DFT results

When the (110) surface plane of rock-salt HNa (film thickness 6.8 Å) is calculated with r2SCAN+D3(BJ), the EA is 0.96 eV.
We ran r2SCAN+rVV10 on the (001) surface of CrMnAlSb (P21) (5.0 Å film) and found that its net magnetization is 1.90 μB/atom.
When a free-standing 2D crystal of O₂PbSn (P4/nmm) (1-layer) is calculated with PET-MAD-S 1.6+D3(BJ) (machine-learned potential), the cleaving energy is 0.41 J m-2.
When the (100) surface plane of B₈CrMn (C2/m) (film thickness 10.8 Å) is calculated with r2SCAN+rVV10, the density of electronic states g(E) within roughly 0.2 eV on either side of the Fermi level is 0.158 states/eV per atom.
As measured, HfO2 (P21/c) has a formation enthalpy of -1145 kJ/mol (298 K, Barin thermochemical tables). When monoclinic HfO₂ is calculated with r²SCAN (remark: doubtful: it includes the strain energy of another functional's geometry), the formation energy from the elements is -3.93 eV atom⁻¹.
We ran GGA-PBE on AlB₂P₃ (Cmc2₁) and found that its unit-cell edge length a is 10.32 Å, its lattice parameter b is 5.953 Å, its unit cell dimension c is 5.616 Å, its crystallographic density D_x is 2.724 g/cm³, its average nearest-neighbour interatomic distance is 2.052 Å and its minimum interatomic distance is 1.993 Å.
We ran GGA-PBEsol on the (111) surface plane of NaTl-type CdLi (film thickness 7.6 Å) and found that its average nearest-neighbour interatomic distance is 2.792 Å, its film thickness measured between the outermost atomic centers is 6.304 Å and its minimum interatomic distance is 2.750 Å.
When the (111) surface of HfRh3 (Pm-3m) (4.5 Å film) is calculated with optB86b-vdW, the density of electronic states g(E) within roughly 0.2 eV on either side of the Fermi level is 1.230 states/eV per atom.
When the (11-20) surface of AuCuSnBi (P3m1) (6.7 Å film) is calculated with r²SCAN (remark: doubtful: it includes the strain energy of another functional's geometry), the specific surface energy is 0.66 J m-2.
We ran PBE+D3(BJ) on sulfur-site chlorine (site 5 of 5) in S₅Se₃Sn₄ (P1) (1 in every 10 substituted) and found that its unit-cell edge length a is 3.760 Å, its lattice parameter b is 6.476 Å, its unit cell dimension c is 12.38 Å, its ⟨d⟩ from the doped site to its 3 NNs is 2.782 Å and its change in cell volume per atom is 0.807 %.
When tellurium-site sulfur (next to 3 W) in MoSe₂Te₂W (P3m1) (1 in every 8 substituted) is calculated with GGA-PBE, the calculated widest gap in the density of states around E_F is 0.494 eV and the calculated HOMO-LUMO energy gap ΔE_HL is 0.494 eV.
When a neutral carbon vacancy (site 3 of 3) in 6H-CSi (P6₃mc) (48-atom supercell, C-rich conditions) is calculated with PW91 (remark: doubtful: it includes the strain energy of another functional's geometry), the formation enthalpy is 3.96 eV.
We ran GGA-PBE on Al₂CoCu (P4/mmm) and found that its calculated band gap is 0.00 eV.
We ran MACE-MPA-0 (machine-learned potential) on CoAgAl2 (P4mm) and found that its mean atomic volume is 14.4 Å³ per atom.
We ran revPBE on the (100) surface plane of O₆PbSrTiZr (I4̄) (film thickness 8.6 Å) and found that its EA is 2.96 eV.
We ran PET-OMAD-S (machine-learned potential) on a neutral gallium vacancy (site 3 of 3) in Ga₃InSe₃Te (P3m1) (biaxial ε_∥ = +2%, (0001) plane in the ordered lattice's basis, cell size 32 atoms, μ_i at pure-element values) (remark: doubtful: it includes the strain energy of another functional's geometry) and found that its formation enthalpy is 2.29 eV.
We ran r2SCAN+rVV10 on Al₅Ba₅Pb (P6̄m2) and found that its density of electronic states g(E) within roughly 0.4 eV on either side of the Fermi level is 0.394 states/eV per atom.
When a free-standing 2D crystal of CrGe₂Te₆W (R3) (2 layers thick) is calculated with vdW-DF-cx, the net magnetization is 0.26 μB/atom.
When tin-site arsenic in A15 Nb₃Sn (Pm3̄n) (As doping level: 12.5%) is calculated with GGA-PBEsol, the unit-cell edge length a is 5.235 Å, the ⟨d⟩ from the doped site to its 12 NNs is 2.852 Å and the change in cell volume per atom is -1.174 %.
When a neutral aluminum vacancy (4-fold site) in a sheet of Al₂CuS₄ (28-atom supercell) is calculated with GGA-PBEsol, the thickness d from the bottommost to the topmost atom is 8.793 Å, the average outward breathing displacement of the defect's nearest neighbours is -0.162 Å and the largest atomic shift in the host crystal is 0.313 Å.
When MnP-type NiSi (Pnma) is calculated with DFT-LDA, the density of electronic states g(E) within roughly 0.2 eV on either side of the Fermi level is 0.287 states/eV per atom.
When As₂CrKS₇ (C2) is calculated with r²SCAN (remark: doubtful: it includes the strain energy of another functional's geometry), the formation energy from the elements is -0.52 eV atom⁻¹.
When a neutral Ge vacancy (site 5 of 7) in SiGe7 (Cm) (32-atom cell) is calculated with GGA-PBE, the average outward breathing displacement of the defect's nearest neighbours is -0.142 Å and the largest atomic shift in the host crystal is 0.390 Å.
As measured, Fe2O3 (α, corundum, R-3c) has an ordered moment of 5 μB (for Fe). We ran GGA-PBE on Fe₂O₃ (R3̄c) and found that its density of electronic states g(E) within roughly 0.4 eV on either side of the Fermi level is 0.705 states/eV per atom, its degree of spin polarisation around E_F is -84.41 % and its largest local spin magnetic moment μ_spin is 0.928 μ_B.
When HfN₃NbZr (P2₁/m) is calculated with GGA-PBE, the formation energy from the elements is -1.52 eV atom⁻¹.
When zinc-site gold in Mg₄O₅Zn (R3̄m) (1 in every 4 substituted) is calculated with SevenNet-l3i5 (machine-learned potential), the ΔE_sub is 4.32 eV.
When Al₂Ga₂InP₅ (R3m) is calculated with GGA-PBEsol (remark: doubtful), the electron band mass is 0.36 m_e.
In the lab, InTe (I4/mcm) shows a formation enthalpy of -17.2 kcal/mol (298 K). When InTe (R3m) is calculated with RPBE+D3, the formation energy from the elements is -0.39 eV atom⁻¹.
When the (112̄0) surface plane of Ag₂Ba₂CS (P6̄m2) (film thickness 4.3 Å) is calculated with PET-OMAD-S (machine-learned potential), the specific surface energy is 0.37 J m-2.
When Al₂Ti (Cmmm) is calculated with DFT-LDA, the density of electronic states g(E) within roughly 0.2 eV on either side of the Fermi level is 0.436 states/eV per atom.
When a free-standing 2D crystal of GeSe₂Sn (Pmc2₁) (3 layers thick) is calculated with DFT-LDA, the cleaving energy is 0.48 J m-2.
We ran MACE-MPA-0+D3(BJ) (machine-learned potential) on HfO₄Sn (Pmn2₁) and found that its formation energy from the elements is -2.84 eV atom⁻¹.